Computed values

formula & space group & observed & functional & remark & volume per atom [Å³/atom] \\
\hline
Rh$_{5}$Sn & #65 & - & SevenNet-l3i5 (machine-learned potential) & - & 15.2 \\
1T-NbS$_{2}$ & - & - & rVV10 & - & 19.9 \\
IrPd$_{8}$ & #139 & - & r2SCAN meta-GGA & - & 14.9 \\
lambda-MnO$_{2}$ & - & MnO2 (P42/mnm): volume = 9.24 Å³/atom (diffraction) & r2SCAN meta-GGA & not the ground state & 10.8 \\
ordered Cs$_{0.2}$Rb$_{0.8}$I & #71 & - & DFT (PBEsol) & - & 50.0 \\
Ga2GeTe & I-42d & - & r2SCAN meta-GGA & - & 26.5 \\
ordered MgPt$_{2}$Al$_{1.5}$Ga$_{0.5}$ & #25 & - & DFT (PBEsol) & - & 16.5 \\
ordered BaScCuTe$_{1.5}$Se$_{1.5}$ & #8 & - & MACE-MPA-0 (machine-learned potential) & - & 27.6 \\
ordered Ag$_{2}$ZnSn$_{0.5}$Si$_{0.5}$O$_{4}$ & #1 & - & SevenNet-0 (machine-learned potential) & - & 14.5 \\
Al$_{4}$N$_{2}$AsP & #9 & - & SevenNet-l3i5 (machine-learned potential) & - & 15.0 \\
TaMo$_{3}$ & #225 & - & DFT (PBEsol) & - & 15.8 \\
Ga4SnSb2Te & Fmm2 & - & MACE-MPA-0+D3(BJ) (machine-learned potential) & - & 29.0 \\
beta-Sn$_{3}$N$_{4}$ & - & - & r2SCAN meta-GGA & - & 16.7 \\
LiYS$_{2}$ & #141 & - & MACE-MPA-0 (machine-learned potential) & - & 20.5 \\
Au$_{3}$Cu & #59 & Au3Cu (Pm-3m): volume = 17.07 Å³/atom (diffraction) & PET-OMat-S (machine-learned potential) & - & 16.5 \\
Ni$_{18}$Al$_{4}$GaSi & #139 & - & DFT (PBEsol) & - & 10.8 \\
In3Au2Sb2P3 & Cm & - & r2SCAN meta-GGA & - & 21.9 \\
Y$_{3}$Cu$_{4}$Ge$_{4}$ & #71 & - & DFT (PBEsol) & - & 17.1 \\
W$_{6}$Ag & #12 & - & r2SCAN meta-GGA & - & 16.1 \\
Sr2Pt2AlGa3Si2 & C2 & - & DFT (PBEsol) & - & 19.5 \\
ordered Ba$_{0.5}$Sr$_{0.5}$CaCuN & #38 & - & HSE06 hybrid DFT & - & 22.7 \\
Pb$_{6}$SeS$_{5}$ & #189 & - & DFT (PBEsol) & - & 26.5 \\
Sn$_{4}$C$_{2}$PSe & #38 & - & r2SCAN meta-GGA & - & 18.2 \\
ZnSiO$_{3}$ & #30 & ZnSiO3 (C2/c): volume = 11.05 Å³/atom (diffraction) & r2SCAN meta-GGA & - & 8.7 \\